Simulation summary

1. BaIrRhO₆ [P312], at p = 2 GPa: MACE-MPA-0 (machine-learned potential) volume 15.4 Å³ per atom
2. ordered Mg₀.₂Zn₀.₈O [Immm]: HSE06 calculated smallest direct gap 3.087 eV [measured: Mg0.2Zn0.8O (alloy, Fm-3m): smallest direct gap = 4.73 eV (film, abstract says band gap)]
3. Mg3ZnPb2S4Se2 [P1], +1.5% biaxial strain in the (001) plane: optB88-vdW calculated smallest direct gap 2.197 eV
4. C6H6N2O2Te [P-1]: mBEEF hole mass (harmonic mean over directions) 2.370 m_e
5. Ba2MgMoO6 [Fm-3m]: PBEsol volume 13.1 Å³ per atom
6. MgSi2O5 [Cmcm]: PBEsol energy of formation -2.72 eV per atom
7. Ga₂Al₄P₃Sb₃ [P-4m2]: HSE06 (remark: doubtful: it includes the strain energy of another functional's geometry) energy of formation -0.38 eV per atom
8. Ce2Li2O2TeS [Imma]: HSEsol largest spin moment on one atom 0.964 μB
9. weberite-type La₃NbO₇ [Pnma], biaxially strained by +2.4% in the (100) plane, cell otherwise fixed: GW (G0W0@r2SCAN) calculated band gap 4.79 eV [measured: unstrained La3NbO7 (phase not stated): band gap = 3.9 eV (powder)]
10. Y₂GaAl₄Si [Amm2], biaxially strained by +1.5% in the (001) plane, cell otherwise fixed: HSE06 (remark: doubtful) energy relative to the unstrained cell 4.097 meV/atom
11. LaNiRhSn₂ [P4/nmm], (001) biaxial strain, ε = -3%: r²SCAN energy relative to the unstrained cell 19.13 meV/atom, mean in-plane stress, positive in tension -4.944 GPa
12. HfTiPt3Ni3 [Fmmm], at 3 GPa: PBEsol volume 13.5 Å³ per atom
13. Y₂FeO₄ [I4/mmm]: PBEsol+DMFT largest lasting moment of a d shell in the paramagnet 3.562 μB, largest instantaneous moment of a d shell 3.630 μB
14. CS₂ [P4₂/mnm], (001) biaxial strain, ε = +0.75%: HSE06+D3 (remark: without LO-TO splitting) top optical phonon 1553 cm⁻¹ [measured: unstrained CS2 (Cmce): highest zone-centre phonon = 1530 cm⁻¹ (ATR infrared)]
15. ordered In₀.₅Ga₀.₅P₀.₅Sb₀.₅ [R3m], uniaxial [11-20] strain of -3%: r²SCAN energy relative to the unstrained cell 6.080 meV/atom, uniaxial stress, positive in tension -2.150 GPa
16. Ti₄CoAl₃ [Cm], (001) biaxial strain, ε = -0.5%: PET-OMat-S (machine-learned potential) energy relative to the unstrained cell 0.367 meV/atom, mean in-plane stress, positive in tension -0.733 GPa